At the MACE-MPA-0+D3(BJ) (machine-learned potential) level, half-Heusler SnNiZr [F-43m, cubic] shows a longitudinal sound velocity vl (polycrystalline) of 5.570 km s⁻¹, a transverse sound velocity vt of the polycrystalline aggregate of 2.995 km s⁻¹ and a Debye temperature from elastic constants of 374.5 K. When it is measured, the Debye temperature is 398 K (from elastic constants, speeds of sound).
At the PBE level, Mg2ZrTiS6 [R3] shows an εs of 35.9.
At the LDA level, PtCrTe4 [P2/m, monoclinic] (at 2 GPa) shows an electronic DOS in a window of about ±0.2 eV centered on the Fermi energy of 0.390 states/eV per atom, a spin polarization P close to the Fermi level of 17.89 % and a largest on-site spin moment of 2.703 Bohr magnetons.
According to r2SCAN+rVV10, TiZrHfO6 [P3m1, trigonal] has a calculated band gap Eg of 2.25 eV.